According to rev-vdW-DF2, HgN6 (P21/c) (-1.5% biaxial strain in the (100) plane) has a volume of 16.5 Å³/atom.
According to DFT (PBEsol), tetragonal Ba2PbRuS6 (P4/mmm, no. 123) (at 1 GPa) has a volume of 24.0 Å³/atom.
In experiments on C34H42N6NiS4 (P-1), the volume is 10.96 Å³/atom (296 K, diffraction). According to vdW-DF3-opt1, C34H42N6NiS4 (P-1) has a volume of 9.7 Å³/atom.
At the DFT-LDA level, ZnAl2Te4 (P-42m) shows a volume of 28.9 Å³/atom.
According to rev-vdW-DF2, InB3N2P2 (Pmm2) (+3% biaxial strain in the (010) plane) has a volume of 14.8 Å³/atom.
At the HSEsol level, tetragonal Al4NiRu2Ti (P4mm, no. 99) shows a volume of 13.3 Å³/atom.
At the r2SCAN+D4 level, Tl2TeS4 (C2/m) shows a volume of 26.9 Å³/atom.
At the BEEF-vdW level, trigonal MnO6RaW (P312, no. 149) (at 6 GPa) shows a volume of 14.6 Å³/atom.